Calculated properties

According to DFT (LDA), Pt (space group Fm-3m, #225) has an atomic volume of 14.8 Å³/atom. Measurements on it find a volume of 15.09 Å³/atom (diffraction).
According to DFT-r2SCAN, CsCl-type HfRh has an atomic volume of 17.2 Å³/atom. In the lab, it shows a volume of 16.80 Å³/atom (diffraction).
According to DFT-r2SCAN, the (130) BiMg2VO6 surface (space group Cmcm, #63) has a surface energy σ of 0.74 J/m^2.
According to DFT-r2SCAN, KMg4P3 (space group R-3m, #166) has a crystal density of 2.05 g cm⁻³, a ΔE vs. competing phases of 26 meV per atom and an atomization energy per atom of 3.02 eV per atom.
According to r2SCAN+rVV10, ScMg2BTe (space group P4/mmm) has a theoretical bandgap of 0.00 eV.
At the DFT-r2SCAN level, ZrNbMn2FeSi (space group Cmc21, #36) shows a theoretical bandgap of 0.00 eV.
According to DFT-r2SCAN, CaIrIn4 (space group Pmma) (element: Ir) has a γ (most stable face and termination) of 0.79 J/m^2 and an Ir fraction of the lowest-energy surface in top view of 7 %.
According to r2SCAN+rVV10, Bi10MnTe7 (space group C2/m, #12) has a max. atomic moment of 4.50 Bohr magnetons, a J_s of 0.00 T, a modulus of the electron spin polarization P(E_F) of 0.00 % and an E(lowest non-FM order) − E(FM) of -17 meV per magnetic atom.
According to DFT-r2SCAN, Cs2Au3Si4O8 (space group P6/mmm, #191) has an E_f of -2.21 eV per atom.
At the DFT-r2SCAN level, the (10-11) surface of GaZr4N3 (space group P63/mmc) shows a surface energy σ of 1.98 J/m^2.
At the r2SCAN+rVV10 level, CaScInTeSe6 (space group C2, #5) shows a net magnetization of 0.00 μ_B/atom.
At the DFT-HSE06 level, Pb3TiO6 (space group R3, #146) shows a net magnetization of 0.00 μ_B/atom.
According to r2SCAN+rVV10, NaThIr3Si3 (space group P4/nmm, #129) has a net magnetization of 0.00 μ_B/atom.
At the DFT-r2SCAN level, Rh3Bi4 (space group C2/m, #12) shows an E_f of -0.17 eV per atom.
According to r2SCAN+rVV10, YGaS2 (space group R-3m, #166) has an E_f of -1.53 eV per atom.
At the DFT-r2SCAN level, Ni2Pt7 (space group P-31m, #162) shows a shear elastic modulus of 86 GPa and a Young's modulus of elasticity of 232 GPa.
At the DFT-r2SCAN level, Sc3Cu2Ga (space group F-43m, #216) shows a crystal density of 5.21 g cm⁻³, an atomization energy per atom of 4.11 eV per atom and a DOS at E_F of 0.641 per eV per atom.
At the DFT-r2SCAN level, the (110) B8SbAs7 surface (space group F-43m, #216) shows an electron work function of 5.25 eV.
At the DFT-r2SCAN level, Ca8Zn2Zr3O16 (space group C2/m, #12) shows a net magnetization of 0.00 μ_B/atom.
At the r2SCAN+rVV10 level, BaHg3ZnTe5 (space group P212121, #19) shows an E_f of -0.59 eV per atom.
At the HSE06+D3 level, Cu2ClF3 (space group Cmc21, #36) shows an E_f of -1.40 eV per atom.
According to a learned potential, on slabs that it relaxed and DFT didn't, NdAgOS (space group P4/nmm, #129) (face: (0 0 1)) has a mean surface energy γ of the equilibrium morphology (slabs relaxed by ML force field, not by DFT) of 0.94 J/m^2, a fractional contribution of the dominant facet family to the Wulff surface area, using MLFF-relaxed rather than DFT-relaxed slabs of 68 %, a Wulff shape flatness (MLIP-relaxed slabs, no DFT relaxation) of 1.14, an elongation of the Wulff construction from slabs optimized with a machine learning interatomic potential but not with DFT of 1, a Wulff shape sphericity (MLIP-relaxed slabs, no DFT relaxation) of 0.91 and a relative area of the {001} form in the equilibrium morphology (slabs optimised with a machine-learning force field, not by DFT) of 3 %.
According to BEEF-vdW, pure-silica zeolite RHO (SiO2) (remark: with most of the surface rearranged) has a weighted surface energy of the Wulff shape of 0.50 J/m^2, a Wulff area fraction of the main facet family of 100 %, a flatness of the equilibrium crystal habit of 1, an elongation of the equilibrium crystal shape of 1, an equilibrium morphology sphericity of 0.85 and an E_f of a 5 nm nanoparticle of -2.649 eV per atom. Measurements on SiO2 (phase not stated) find a mean surface energy of 0.287 J/m².
According to PBEsol ΔSCF, scaled to measurement, orthorhombic LaYO3 (space group Pnma, #62) (site: Y) has an estimated lowest 4f→5d absorption energy of Ce³⁺ of 2.65 eV.
According to DFT-r2SCAN, CaLaAgHgO4 (space group P2/m, #10) has an atomic volume of 18.3 Å³/atom.
At the DFT-r2SCAN level, a single copper impurity atom in Ti2CN (space group P63/mmc, #194) shows a solution energy of Cu relative to its pure element of 2.88 eV, a ΔH_sol(Cu) at saturation of 2.88 eV, a ΔV_rel(Cu) of 0.7 Å³ and a ΔH_sol(saturation) − ΔH_sol(elemental reference) of 0.00 eV.
At the r2SCAN+rVV10 level, CsPt6Te2 (space group P4/mmm, #123) shows an incompressibility of 65 GPa.
According to DFT-r2SCAN, CaTa2Re2Ru45Os6 (space group P-6m2, #187) has a crystal density of 13.81 g cm⁻³, a ΔE vs. competing phases of 54 meV per atom, an atomization energy per atom of 6.52 eV per atom and a DOS at E_F of 0.87 per eV per atom.
At the r2SCAN+rVV10 level, Tl4HfSe4 (space group P-1, #2) shows a shear elastic modulus of 14 GPa and a Young's modulus of elasticity of 36 GPa.
According to r2SCAN+D4, the (001) surface of Sc4Se3SCl4 (space group Pm) has a surface energy σ of 0.09 J/m^2.
According to r2SCAN+rVV10, Cd2Zn2PSe2Br (space group P-3m1, #164) has a theoretical bandgap of 0.95 eV.
According to DFT-r2SCAN, Ta2Te2O11 (space group C2/c, #15) has an incompressibility of 122 GPa.